As measured, ThBi2 (P4/nmm) at ambient pressure has a volume of 31.27 Å³/atom (diffraction). We ran PET-OMat-S (machine-learned potential) on tetragonal ThBi2 (P4/nmm) (under 2 GPa) and found that its volume is 32 Å³ per atom.